formula & space group & theory & remark & ΔHf [eV per atom] & observed \\
\hline
Pb6GeSn5 & P3m1 & DFT (r2SCAN) & - & 0.17 & - \\
SrYAu2Ga2 & P-3m1 & BLYP & - & -0.81 & - \\
AuCu2SiS4 & I-42m & DFT (r2SCAN) & - & -0.43 & - \\
V4C2SSe & P-6m2 & r²SCAN+SOC & - & -0.78 & - \\
BeCd2Te3 & Cmc21 & PET-OMat-S+D3(BJ) (machine-learned potential) & - & -0.33 & - \\
Ta2WMoC4 & P3m1 & DFT (PBEsol) & - & -0.18 & - \\
NbTaV & Imma & DFT (PBEsol) & - & 0.07 & - \\
HfTiSe4 & Pmn2_1 & DFT (r2SCAN) & - & -1.24 & - \\
SnCdSeTe & P6_3mc & hybrid DFT (HSE06) & doubtful: it includes the strain energy of another functional's geometry & -0.36 & - \\
CdAsS2Br & C2/m & MACE-MPA-0 (machine-learned potential) & - & -0.46 & - \\
Ti3Si3Mo2Ru4 & I4/mmm & hybrid DFT (HSE06) & - & -0.81 & - \\
MgRu2B2 & P4/mbm & DFT (PBEsol) & - & -0.26 & - \\
Mg2Pt & I4/mcm & TPSS & - & -0.64 & formation enthalpy = -196 kJ/mol (at 298 K, by solution calorimetry) \\
MgZnS2 & Pmc2_1 & hybrid DFT (HSE06) & - & -1.24 & - \\
HgTl2PbBr4 & C2/m & DFT (PBEsol) & - & -0.81 & - \\
Hf2AlN3 & Immm & BEEF-vdW & - & -1.35 & - \\